Task: estimate the PET-OMat-S (machine-learned potential) result for RuNi2Pt2Pd (space group I-4m2).
Answer: energy of formation -0.01 eV/atom

Task: estimate the r2SCAN result for Ni4Ru3Al (space group Pmmm) (+1.5% equibiaxial strain in (001), other strain components zero).
Answer: density of states within about 0.2 eV of the Fermi level 1.170 states/eV per atom, energy relative to the unstrained cell 8.394 meV/atom and mean in-plane stress, positive in tension 7.447 GPa

Q: What does r2SCAN give for CoIn3 (space group P42/mnm) (uniaxial strain ε = +0.75% along [110])?
A: The lattice constant a is 6.832 Å, the lattice constant c is 7.062 Å, the density is 8.130 g/cm³, the mean distance to the nearest neighbour is 2.600 Å, the shortest distance from Co to its first shell of neighbours is 2.583 Å and the longest distance from Co to its first shell of neighbours is 2.964 Å.
Experiment gives unstrained CoIn3 (P42/mnm) a = 6.829, c = 7.094 Å (diffraction).

Task: estimate the HSE03 result for UPb (space group Pm-3m).
Answer: net moment 1.85 μB/atom

Task: estimate the PBEsol result for Cd4SeTe3 (space group P3m1).
Answer: shear modulus (Hill average) 13.78 GPa, Young's modulus (Hill average) 37.34 GPa, elastic constant C11 62.35 GPa, elastic constant C12 35.81 GPa and elastic constant C13 29.65 GPa

Task: estimate the G0W0+BSE result for Sr2Al2O5 (space group Immm).
Answer: binding energy of the lowest direct exciton 1.019 eV and refractive index at 589 nm with excitons 1.658

Q: What does LDA give for a sheet of ScSb3Se4Te2 (+2% uniaxial strain in its plane, at right angles to a shortest lattice vector) (remark: doubtful)?
A: The ionization energy is 5.87 eV.

Q: What does r2SCAN give for ZrPdSi (space group Pnma) (at 4 GPa)?
A: The volume is 16.1 Å³/atom.

Task: estimate the PBEsol result for Al4CN2Se (space group I-42m).
Answer: elastic constant C33 184.4 GPa, elastic constant C44 118.0 GPa, Poisson's ratio (Hill average) 0.254, longitudinal speed of sound in a polycrystal 8.461 km/s, transverse speed of sound in a polycrystal 4.862 km/s and elastic Debye temperature 681.0 K

Q: What does PET-OMat-S (machine-learned potential) give for CoAgSn2 (space group P-3m1)?
A: The energy of formation is -0.01 eV/atom.

Task: estimate the vdW-DF3-opt2 result for scheelite yttrium orthoniobate.
Answer: mean electron mass 2.15 m_e

Q: What does r2SCAN+D3(BJ) give for In3Se4 (space group R-3m) (uniaxial strain ε = -3.6% along [1-100])?
A: The lattice constant c is 38.67 Å, the density is 6.306 g/cm³, the mean distance to the nearest neighbour is 2.694 Å, the shortest distance from In to its first shell of neighbours is 2.623 Å, the longest distance from In to its first shell of neighbours is 2.830 Å and the mean transverse strain is 1.127 %.
When unstrained In3Se4 (layered rhombohedral, R-3m) is measured, a = 3.964, c = 39.59 Å.

Task: estimate the MACE-MPA-0 (machine-learned potential) result for AgInTe2 (silver indium ditelluride) (space group P3m1) ((0001)-plane biaxial strain: -0.8%).
Answer: volume 34.8 Å³/atom
Experimentally, unstrained AgInTe2 (I-42d) has a volume of 33.02 Å³/atom (diffraction).

Q: What does HSE06+D3(BJ) give for CN6O (space group Pnma) (P = 4 GPa)?
A: The computed smallest direct gap is 4.577 eV and the median energy of the optical transitions is 7.729 eV.

Q: What does r2SCAN give for Nb2W4Mo3 (space group P-3m1)?
A: The volume is 16.2 Å³/atom.

Task: estimate the MACE-MPA-0 (machine-learned potential) result for Ti2WSn (space group Cmcm).
Answer: energy of formation -0.22 eV/atom